cadmium phosphide (CdP2) (space group Pna21, #33), neutral phosphorus self-interstitial, 24-atom cell, Cd-rich by DFT-r2SCAN => defect formation energy 2.3 eV
ordered K2LiAs0.5P0.5 (space group Amm2, #38), neutral lithium monovacancy, under -3% of biaxial strain in the (001) plane (on the ordered crystal's own axes), 32-atom cell by DFT-PBE => mean outward shift of the defect site's first shell of neighbours 0.195 Å, largest shift of a host atom 0.237 Å
cubic CdF2 by DFT-PBEsol => calculated smallest direct gap 3.255 eV; vs expt.: smallest direct gap = 8.7 eV
beta-GaSe, 2D sheet, 1 layer by PBE+D4 => electron affinity 3.9 eV; vs expt.: GaSe (phase not stated): electron affinity = 3.35 eV
TiPtSe3Te (space group Cm) by PBE+D3(BJ) => calculated band gap 0.0 eV
intermetallic CoAl(10-10) (space group R-3m, #166), 3.9 Å film by DFT-PBEsol => density of states within about 0.2 eV of the Fermi level 1.050 states/eV per atom, spin polarisation near the Fermi level -46.38 %, largest spin moment on one atom 1.329 μB
SiO2 (space group P1, #1), oxygen-site arsenic (site 3 of 8), 1 in 16 by DFT-HSE06 (remark: doubtful) => calculated widest gap near the Fermi level 2.621 eV; vs expt.: undoped SiO2 (quartz, P3121): band gap = 9.0 eV (approximate)
ordered Mg0.375Cd0.125Zn0.5O (space group R-3m, #166) by SevenNet-l3i5 (machine-learned potential) => volume 10 Å³/atom
Al4ZrTiO10 (space group Amm2) by DFT-PBEsol => mean electronic relative permittivity 3.926, long-wavelength refractive index (mean over directions) 1.982
Si2CGe (space group P3m1, #156), germanium-site phosphorus, 1 in 9 by DFT (LDA) => density of states within about 0.4 eV of the Fermi level 0.209 states/eV per atom
Na2TeO3 (space group Pma2), (100) surface, 15.9 Å film by DFT-PBE => calculated band gap 2.6 eV
intermetallic NiBi2(001) (space group C2/m, #12), 5.5 Å film by DFT-PBEsol => work function 4.1 eV